DFT results

- Ga$_4$MgV$_2$ (space group I4/mmm): r²SCAN ħω_p 2.20 eV, root-mean-square Fermi velocity 4.07 ×10⁵ m/s, product of electrical resistivity ρ and carrier mean free path λ 44.5 ×10⁻¹⁶ Ω m², minimum plasma energy ħω_p 1.99 eV, maximum plasma energy ħω_p 2.29 eV, resistivity × MFP along the best axis 42.8 ×10⁻¹⁶ Ω m²
- Mg6Pt2In (space group Immm): r²SCAN ħω_p 4.25 eV, root-mean-square Fermi velocity 5.87 ×10⁵ m/s, product of electrical resistivity ρ and carrier mean free path λ 17.4 ×10⁻¹⁶ Ω m², minimum plasma energy ħω_p 4.08 eV, maximum plasma energy ħω_p 4.38 eV, resistivity × MFP along the best axis 16.9 ×10⁻¹⁶ Ω m²
- NbSb$_2$V$_5$ (space group P$\bar{4}$m2): r²SCAN ħω_p 1.77 eV, root-mean-square Fermi velocity 2.18 ×10⁵ m/s, product of electrical resistivity ρ and carrier mean free path λ 36.6 ×10⁻¹⁶ Ω m², minimum plasma energy ħω_p 1.75 eV, maximum plasma energy ħω_p 1.79 eV, resistivity × MFP along the best axis 36.6 ×10⁻¹⁶ Ω m²
- BaGe$_2$Ru$_2$Sr (space group P4mm): r²SCAN ħω_p 1.37 eV, root-mean-square Fermi velocity 2.17 ×10⁵ m/s, product of electrical resistivity ρ and carrier mean free path λ 59.8 ×10⁻¹⁶ Ω m², minimum plasma energy ħω_p 1.30 eV, maximum plasma energy ħω_p 1.50 eV, resistivity × MFP along the best axis 50.7 ×10⁻¹⁶ Ω m²
- Ta$_3$Ti (space group P4/mmm): r²SCAN ħω_p 6.16 eV, root-mean-square Fermi velocity 4.41 ×10⁵ m/s, product of electrical resistivity ρ and carrier mean free path λ 6.14 ×10⁻¹⁶ Ω m², minimum plasma energy ħω_p 6.02 eV, maximum plasma energy ħω_p 6.45 eV, resistivity × MFP along the best axis 5.84 ×10⁻¹⁶ Ω m²
- Au$_3$La$_2$Rh$_2$ (space group C2/m): r²SCAN ħω_p 3.10 eV, root-mean-square Fermi velocity 4.24 ×10⁵ m/s, product of electrical resistivity ρ and carrier mean free path λ 23.6 ×10⁻¹⁶ Ω m², minimum plasma energy ħω_p 2.65 eV, maximum plasma energy ħω_p 3.58 eV, resistivity × MFP along the best axis 19.4 ×10⁻¹⁶ Ω m²
- F$_{11}$SrTa$_2$ (space group Ibam): r²SCAN ħω_p 0.39 eV, root-mean-square Fermi velocity 1.40 ×10⁵ m/s, product of electrical resistivity ρ and carrier mean free path λ 475 ×10⁻¹⁶ Ω m², minimum plasma energy ħω_p 0.05 eV, maximum plasma energy ħω_p 0.59 eV, resistivity × MFP along the best axis 214 ×10⁻¹⁶ Ω m²
- MnCuZnGa (space group Pmmm): r²SCAN ħω_p 4.73 eV, root-mean-square Fermi velocity 6.67 ×10⁵ m/s, product of electrical resistivity ρ and carrier mean free path λ 15.5 ×10⁻¹⁶ Ω m², minimum plasma energy ħω_p 4.20 eV, maximum plasma energy ħω_p 5.32 eV, resistivity × MFP along the best axis 12.7 ×10⁻¹⁶ Ω m²
- BCa$_2$Pd$_6$ (space group P4/mmm): r²SCAN ħω_p 3.44 eV, root-mean-square Fermi velocity 6.00 ×10⁵ m/s, product of electrical resistivity ρ and carrier mean free path λ 26.3 ×10⁻¹⁶ Ω m², minimum plasma energy ħω_p 3.40 eV, maximum plasma energy ħω_p 3.52 eV, resistivity × MFP along the best axis 23.1 ×10⁻¹⁶ Ω m²
- FeSc$_8$Sn$_2$ (space group Immm): r²SCAN ħω_p 2.22 eV, root-mean-square Fermi velocity 2.34 ×10⁵ m/s, product of electrical resistivity ρ and carrier mean free path λ 26.0 ×10⁻¹⁶ Ω m², minimum plasma energy ħω_p 1.86 eV, maximum plasma energy ħω_p 2.78 eV, resistivity × MFP along the best axis 17.9 ×10⁻¹⁶ Ω m²
- Ge$_3$Y$_2$Zn$_2$ (space group Cmcm): r²SCAN ħω_p 2.24 eV, root-mean-square Fermi velocity 4.74 ×10⁵ m/s, product of electrical resistivity ρ and carrier mean free path λ 50.8 ×10⁻¹⁶ Ω m², minimum plasma energy ħω_p 2.00 eV, maximum plasma energy ħω_p 2.47 eV, resistivity × MFP along the best axis 43.5 ×10⁻¹⁶ Ω m²
- ε-Co (space group P4$_1$32): r²SCAN ħω_p 4.67 eV, root-mean-square Fermi velocity 3.77 ×10⁵ m/s, product of electrical resistivity ρ and carrier mean free path λ 14.4 ×10⁻¹⁶ Ω m², degree of transport spin polarisation 90 %; vs experimental value: Co (P63/mmc): plasma energy = 3.97 eV (Drude fit by eye to infrared optical constants), product of resistivity and mean free path = 12.2 10⁻¹⁶ Ω m² (film, by Fuchs' model, Fuchs-Sondheimer fit of resistivity against thickness)
- BaRh2Ge2 (space group Fddd): r²SCAN ħω_p 3.13 eV, root-mean-square Fermi velocity 3.94 ×10⁵ m/s, product of electrical resistivity ρ and carrier mean free path λ 21.2 ×10⁻¹⁶ Ω m², minimum plasma energy ħω_p 2.52 eV, maximum plasma energy ħω_p 3.49 eV, resistivity × MFP along the best axis 17.8 ×10⁻¹⁶ Ω m²
- Ca2Mn2N3 (space group C2/m): r²SCAN ħω_p 1.87 eV, root-mean-square Fermi velocity 3.79 ×10⁵ m/s, product of electrical resistivity ρ and carrier mean free path λ 53.8 ×10⁻¹⁶ Ω m², minimum plasma energy ħω_p 0.31 eV, maximum plasma energy ħω_p 3.17 eV, resistivity × MFP along the best axis 18.9 ×10⁻¹⁶ Ω m²
- ScTaRu2 (space group Pmma): r²SCAN ħω_p 3.92 eV, root-mean-square Fermi velocity 6.51 ×10⁵ m/s, product of electrical resistivity ρ and carrier mean free path λ 21.6 ×10⁻¹⁶ Ω m², minimum plasma energy ħω_p 3.38 eV, maximum plasma energy ħω_p 4.31 eV, resistivity × MFP along the best axis 18.2 ×10⁻¹⁶ Ω m²
- Ag$_2$GaIn$_2$ (space group C2/m): r²SCAN ħω_p 7.17 eV, root-mean-square Fermi velocity 11.3 ×10⁵ m/s, product of electrical resistivity ρ and carrier mean free path λ 11.5 ×10⁻¹⁶ Ω m², minimum plasma energy ħω_p 6.78 eV, maximum plasma energy ħω_p 7.57 eV, resistivity × MFP along the best axis 10.8 ×10⁻¹⁶ Ω m²